DFT results

Ti$_4$WN$_5$ (I4/m, #87) / r2SCAN / volume 9.6 Å³ per atom
Ni$_6$AsSe$_2$ (P$\bar{6}$2m, #189) / PBEsol / volume 12.4 Å³ per atom
Nb2O5 (C2/c) / r2SCAN / volume 14.0 Å³ per atom [expt.: volume = 11.91 Å³/atom (diffraction)]
Mg$_6$Hf$_9$N$_{16}$ (P$\bar{4}$2m, #111) / HSE06 / volume 11.6 Å³ per atom
LiMg$_2$AlO$_4$ (Pmc2$_1$, #26) / r2SCAN / volume 8.7 Å³ per atom
Si$_5$O$_4$Se$_6$ (C222$_1$, #20) / r2SCAN / volume 28.5 Å³ per atom
W$_{16}$Mo$_{15}$Sb (Immm, #71) / r2SCAN / volume 15.9 Å³ per atom
Na$_9$CaZr$_{24}$N$_{36}$ (P2, #3) / r2SCAN / volume 13.3 Å³ per atom
MgAl$_3$PTe$_4$ (P1, #1) / r2SCAN / volume 29.5 Å³ per atom
KMoO$_3$ (Pm$\bar{3}$m, #221) / r2SCAN / volume 12.0 Å³ per atom
tetragonal bismuth titanate / r2SCAN / volume 12.5 Å³ per atom [expt.: Bi4Ti3O12 (Fmmm): volume = 12.97 Å³/atom (diffraction)]
Li$_2$Ca$_{11}$Mg$_{21}$Ge$_2$O$_{36}$ (P3m1, #156) / PBE0 / volume 10.8 Å³ per atom
Mn$_2$Co (I4/mmm, #139) / r2SCAN / volume 12.6 Å³ per atom
Sr$_4$Th$_3$Sn$_2$As$_8$ (P$\bar{3}$m1, #164) / HSEsol / volume 28.2 Å³ per atom
α-LiUO2(AsO4) (P-1) / r2SCAN+rVV10 / volume 13.6 Å³ per atom
Ir10Au22Be15 (I4/mmm) / r2SCAN / volume 13.7 Å³ per atom
ordered In$_{0.875}$Al$_{0.125}$As (P2$_1$2$_1$2, #18) / r2SCAN+rVV10 / volume 27.4 Å³ per atom
Ra$_3$LaPd$_4$ (P2$_1$/m, #11) / r2SCAN / volume 31.1 Å³ per atom
MgZrN$_2$ (P3m1, #156) / r2SCAN / volume 12.7 Å³ per atom
titanium oxysulfate (TiO(SO$_4$)) (Pnma, #62) / HSE06 / volume 13.7 Å³ per atom [expt.: volume = 12.95 Å³/atom (298 K, diffraction)]
Ni$_2$In$_2$O$_7$ (Fd$\bar{3}$m, #227) / r2SCAN / volume 10.0 Å³ per atom
gadolinia (Gd$_2$O$_3$) (Cmce, #64) / r2SCAN / volume 14.3 Å³ per atom [expt.: Gd2O3 (Ia-3): volume = 15.70 Å³/atom (diffraction)]
Ba$_2$LaYPd$_4$ (Pm, #6) / r2SCAN / volume 27.2 Å³ per atom
CsGaTe2 (C2/c) / r2SCAN+rVV10 / volume 38.9 Å³ per atom [expt.: volume = 38.40 Å³/atom (diffraction)]